crystal & space group & case & method & remark & result & experiment \\
\hline
AgInSe$_2$ (silver indium selenide) & R$\bar{3}$m & +0.75% isotropic strain within the (11$\bar{2}$0) plane & r²SCAN & without LO-TO splitting & highest optical phonon frequency at Γ 174 cm-1 & unstrained AgInSe2 (I-42d): highest zone-centre phonon 219 cm⁻¹ (single crystal, polarised far-infrared reflectivity at room temperature) \\
Au2GaSb & R3m & - & GGA-PBEsol & - & ρλ perpendicular to the c-axis 10.14 10⁻¹⁶ Ω m²; bulk resistivity × MFP, c direction 11.05 10⁻¹⁶ Ω m² & - \\
In$_2$Sc$_2$YN$_5$ & I4/mmm & - & GGA-PBEsol & - & K$_0$ 183 GPa & - \\
CsZnAs & P63/mmc & - & r²SCAN & - & mass per unit volume 4.907 g/cm3; average nearest-neighbor distance ⟨d$_{NN}$⟩ 2.916 Å; unit cell dimension a 4.251 Å; unit-cell parameter c 11.81 Å; avg. NN distance at the Cs site (12 neighbors) 3.840 Å & - \\